{"compound": "monoclinic ordered Ga0.75Al0.25N", "space_group": "Pm", "system": "-3% biaxial strain in the (001) plane", "method": "DFT (PBEsol)", "V/N [Å3/atom]": 10.7}
{"compound": "rhombohedral Co4NiSi10", "space_group": "R-3m", "method": "DFT (PBEsol)", "V/N [Å3/atom]": 12.6}
{"compound": "trigonal Rb3Cr5O9", "space_group": "P31m", "method": "PBE+U", "V/N [Å3/atom]": 24.9}
{"compound": "orthorhombic BiCoO2S", "space_group": "Pmm2", "system": "at 4.5 GPa", "method": "optB88-vdW", "V/N [Å3/atom]": 14.1}
{"compound": "rhombohedral ordered Hf0.5Zr0.25Ti0.25N", "space_group": "R3m", "system": "+1% uniaxial strain along [11-20]", "method": "SevenNet-0 (machine-learned potential)", "V/N [Å3/atom]": 11.3}
{"compound": "TlInS2-III", "space_group": "P63/mmc", "system": "-1% biaxial strain in the (11-20) plane", "measured": "unstrained TlInS2 (P63/mmc): volume 23.43 Å³/atom (diffraction)", "method": "DFT (PBEsol)", "V/N [Å3/atom]": 22.9}
{"compound": "rhombohedral Te3MoO12", "space_group": "R-3", "system": "-0.5% biaxial strain in the (0001) plane", "method": "optB88-vdW", "V/N [Å3/atom]": 12.9}
{"compound": "monoclinic YSc2AlN4", "space_group": "P2/m", "method": "PET-OMAD-S (machine-learned potential)", "V/N [Å3/atom]": 11.4}
{"compound": "monoclinic HfWO4", "space_group": "P21", "method": "DFT (r2SCAN)", "V/N [Å3/atom]": 10.8}
{"compound": "aluminum nitride", "measured": "volume 10.43 Å³/atom (diffraction)", "method": "DFT (PBE)", "V/N [Å3/atom]": 10.6}
{"compound": "trigonal GaAlNP", "space_group": "P3m1", "method": "DFT (LDA)", "V/N [Å3/atom]": 14.6}
{"compound": "Li2PdGa", "space_group": "F-43m", "method": "DFT (PBEsol)", "V/N [Å3/atom]": 13.6}
{"compound": "ZrTiS4", "space_group": "P-4m2", "system": "at 4 GPa", "method": "DFT (LDA)", "V/N [Å3/atom]": 17.8}
{"compound": "trigonal TiMoN2", "space_group": "P3m1", "method": "PET-MAD-S 1.6 (machine-learned potential)", "V/N [Å3/atom]": 11.7}
{"compound": "orthorhombic phosphorus pentaselenide", "space_group": "Fdd2", "measured": "P2Se5 (P21/c): volume 26.97 Å³/atom (295 K, diffraction)", "method": "DFT (PBEsol)", "V/N [Å3/atom]": 28.2}
{"compound": "orthorhombic Al4N3As", "space_group": "Pmm2", "method": "DFT (PBE)", "V/N [Å3/atom]": 12.9}